Hg10SSe8Te [Cm] by Stillinger-Weber (force field) (remark: without LO-TO splitting) → highest phonon wavenumber at q = 0 (without LO–TO splitting) 329 1/cm
SnZnO2 [P3m1] by PBEsol → cell volume per atom 14.8 Å³/atom
SrHfTe6, two-dimensional crystal, +4% biaxial strain in its plane by BLYP → N(E) within ~0.2 eV of EF 0.652 states/eV per atom, strain energy 29.23 meV/atom, average in-plane stress (tensile positive) 3.788 N/m
ReMoS6 [P4/mmm], at 4 GPa by WC (remark: doubtful) → N(E) within ~0.2 eV of EF 0.785 states/eV per atom
Au4InBi [R3], -3% uniaxial strain along [0001] by PBEsol → average lateral strain 1.375 %
CdZn3O4 [P3m1] by HSE06@PBE → calculated Eg 1.68 eV; vs expt.: CdZn3O4 (alloy, P63mc): band gap 2.46 eV (film, near-band-edge luminescence)
Tl3AsO3 [R3m] by r²SCAN → electron effective mass m* 0.66 m₀
Ba2ZrTiO6 [Fm-3m], +4.5% biaxial strain in the (001) plane, other dimensions held by PBEsol → strain energy 61.47 meV/atom, average in-plane stress (tensile positive) 14.21 GPa
CrTiMoN3 [P3m1] by r²SCAN → N(E) within ~0.2 eV of EF 0.424 states/eV per atom, spin polarization near the Fermi level -23.71 %, largest single-site spin moment (m_max) 2.634 Bohr magnetons
SnGeSi3 [R3m], -1% biaxial strain in the (0001) plane by GFN1-xTB (tight binding) → cell volume per atom 24.0 Å³/atom
rutile-type IrO2, +2% uniaxial strain along [001] by r²SCAN → cell volume per atom 10.7 Å³/atom; vs expt.: unstrained IrO2 (P42/mnm): volume 10.68 Å³/atom (diffraction)
LiNbS3 [R3c], at 16 GPa by PBEsol → crystal density 4.192 g/cm^3, nearest-neighbor distance averaged over all atoms 2.294 Å, minimum distance from Nb to any other atom 2.313 Å
Y2ScAlO6 [P-6m2], at 6 GPa by PBEsol (remark: without LO-TO splitting) → highest phonon wavenumber at q = 0 (without LO–TO splitting) 859 1/cm
TiAg [Pm-3m] by LDA → N(E) within ~0.2 eV of EF 1.183 states/eV per atom, ⟨vF⟩ 2.625 10⁵ m/s, spin polarization near the Fermi level 0.94 %, largest single-site spin moment (m_max) 0.730 Bohr magnetons
SiGe5N8 [Pm], -0.75% uniaxial strain along [001] by mBJ (remark: doubtful) → orientationally averaged effective hole mass (harmonic average) 7.518 m₀
ScAlN2 [R-3m], +1% uniaxial strain along [11-20] by AM05 (remark: doubtful) → electron effective mass m* 0.35 m₀